Compound & Space group & System & observed & Method & Remark & Result \\
\hline
SnNb₃C₂Ge₂ & Pmm2 & - & - & GGA-PBEsol & - & formation energy per atom 0.42 eV atom⁻¹ \\
Pt2Mo-type MoNi2 & Immm & - & - & r²SCAN & - & unit-cell parameter a 2.592 Å; b 3.641 Å; length of lattice vector c 7.637 Å; D_calc 9.828 g/cm3; nearest-neighbor distance averaged over all atoms 2.524 Å \\
ScTiFe₂Re₂ & Imm2 & - & - & SOGGA & - & volume 14.5 Å³/atom \\
TaTiN₂ & P321 & - & - & SG4 & - & electronic DOS in a window of about ±0.4 eV centered on the Fermi energy 0.396 states/eV per atom \\
Lu₃SnC & Pm3̄m & - & - & LAK & - & volume 21.7 Å³/atom \\
ordered Pd₃Te₁.₅Se₀.₅ & R3 & - & - & r²SCAN & - & electronic DOS in a window of about ±0.2 eV centered on the Fermi energy 0.323 states/eV per atom \\
Hf₄Au₄InGa₃ & P4̄3m & - & - & GGA-PBEsol & - & formation energy per atom -0.49 eV atom⁻¹ \\
SrTiF5 & C2/c & at 3 GPa & - & r²SCAN & - & lowest q = 0 optical phonon frequency ν_opt (minus sign if imaginary) 42.77 1/cm \\
YSc₂InN₄ & Pmm2 & - & - & r²SCAN & - & longest Sc bond length in the first coordination shell 2.331 Å \\
Ti4Ag & I4/mmm & - & - & EAM (force field) & without LO-TO splitting & highest Γ-point phonon frequency 270 1/cm \\
TiSiC₂ & P6₃mc & - & - & GGA-PBEsol & without LO-TO splitting & highest Γ-point phonon frequency 792 1/cm \\
RuNiZnGa & F4̄3m & - & - & HSE06 & - & formation energy per atom -0.34 eV atom⁻¹ \\
Ca₂MgBiAs & Cmc2₁ & - & - & B1WC & - & calculated band gap Eg 1.25 eV \\
Pd₂CuSn₄ & R3̄m & - & - & MACE-MPA-0 (machine-learned potential) & - & single-crystal elastic constant C44 22.43 GPa; νH 0.388; longitudinal acoustic velocity (polycrystalline average) 3.384 km/s; isotropic aggregate VS 1.446 km/s; elastic-constant Debye temperature TD 174.7 K \\
Zn₂GaPN₄ & I4̄ & +3% equibiaxial strain in (001), other strain components zero & - & GGA-PBEsol & - & calculated minimum direct band gap 2.547 eV \\
Hf₂FeRh & P4/mmm & - & - & PET-OMat-S (machine-learned potential) & without LO-TO splitting & highest Γ-point phonon frequency 195 1/cm \\
LiRhS2 & P-3m1 & +4.5% shear strain between [0001] and [1-100] & - & r²SCAN & - & static dielectric constant ε0 17.3 \\
HgSn3Te3Se & Amm2 & - & - & r²SCAN & without LO-TO splitting & highest Γ-point phonon frequency 144 1/cm \\
AlB₇N₈ & P3m1 & (0001) plane strained biaxially by -0.5% & - & r²SCAN & - & unit-cell parameter a 2.606 Å; length of lattice vector c 17.38 Å; D_calc 3.487 g/cm3; nearest-neighbor distance averaged over all atoms 1.574 Å; minimum distance from B to its nearest neighbors 1.532 Å; longest B bond length in the first coordination shell 1.597 Å \\
Rb₂H₂Te & C2/c & (100) plane strained biaxially by +0.8% & - & r²SCAN & - & longest Rb bond length in the first coordination shell 4.403 Å \\
RbPSe₃ & Immm & - & - & r²SCAN & - & formation energy per atom -0.65 eV atom⁻¹ \\
VWIrPt & Pmmm & - & - & WC & - & electronic DOS in a window of about ±0.2 eV centered on the Fermi energy 0.542 states/eV per atom; mean Fermi velocity ⟨vF⟩ 5.603 10⁵ m/s \\
In₂SbTe & P4/mmm & - & - & GGA-PBEsol & - & lowest q = 0 optical phonon frequency ν_opt (minus sign if imaginary) 21.04 1/cm \\
PtTe₂ & P3̄m1 & - & volume = 24.43 Å³/atom (diffraction) & HSE06+D3(BJ) & - & volume 23.1 Å³/atom \\